{"compound": "Bi2S3", "space_group": "No. 166", "method": "CHGNet 0.3.0+D3(BJ) (machine-learned potential)", "volume [Å³/atom]": 25.2, "observed": "Bi2S3 (Pnma): volume = 25.36 Å³/atom (diffraction)"}
{"compound": "Na3AlGeSe", "space_group": "No. 46", "method": "SevenNet-0+D3(BJ) (machine-learned potential)", "volume [Å³/atom]": 24.2}
{"compound": "Li7NbO6", "space_group": "R3", "system": "-1% biaxial strain in the (0001) plane", "method": "PBEsol", "volume [Å³/atom]": 9.0}
{"compound": "Cu3In5Al", "space_group": "No. 156", "method": "MACE-MPA-0 (machine-learned potential)", "elastic constant C44 [GPa]": 21.32}
{"compound": "GaB4P5", "space_group": "No. 8", "system": "+2.4% biaxial strain in the (001) plane, other dimensions held", "method": "GFN1-xTB (tight binding)", "hole mass (harmonic mean over directions) [m_e]": 0.185, "energy relative to the unstrained cell [meV/atom]": 14.84, "mean in-plane stress, positive in tension [GPa]": 6.753}
{"compound": "ordered Sc2Se1.5Te1.5", "system": "nanosheet", "method": "r²SCAN", "hole mass (harmonic mean over directions) [m_e]": 0.262}
{"compound": "ordered Mo0.5W0.5S2", "space_group": "No. 187", "system": "-0.8% biaxial strain in the (0001) plane", "method": "optB88-vdW", "calculated band gap [eV]": 0.94, "observed": "unstrained Mo0.5W0.5S2 (alloy, P63/mmc): band gap = 1.4 eV (photoluminescence at ambient conditions)"}
{"compound": "ordered LiTa0.5Nb0.5O3", "space_group": "No. 146", "method": "HSE06@PBE", "calculated band gap [eV]": 5.44}